formula; space group; case; theory; remark; result; measured
SnZnAs2; P-4m2; -; optB88-vdW; -; average volume per atom 26.8 Å³/atom; SnZnAs2 (I-42d): volume = 25.04 Å³/atom (diffraction)
B2NP; Cm; +1.2% uniaxial strain along [001]; PBE+D3(BJ); -; average volume per atom 9.6 Å³/atom; -
Ru3Pd3GeSi2; P-6; -; MACE-MPA-0 (machine-learned potential); -; compression modulus 186 GPa; -
rock-salt AlAs; Fm-3m; -; GFN1-xTB (tight binding); -; relative energy vs. the sphalerite-type polymorph -84.15 meV/atom; -
Ta2O5; Pmmn; on the lattice of V2O5; r2SCAN; -; direction-averaged hole mass m_h (harmonic mean) 1.833 m_0; -
ZnGaInO4; R3m; -; PBEsol; doubtful; "one-third of the trace of the high-frequency dielectric tensor 4.589; direction-averaged n(0) 2.142"; ZnGaInO4 (phase not stated): electronic permittivity = 3.6
TiZrNb2O8; Pmm2; -; MACE-MPA-0 (machine-learned potential); -; lowest optical phonon frequency at Γ (imaginary shown as negative) -155.2 cm-1; -
NbTaP2; C2; -; PET-OMat-S (machine-learned potential); -; compression modulus 197 GPa; -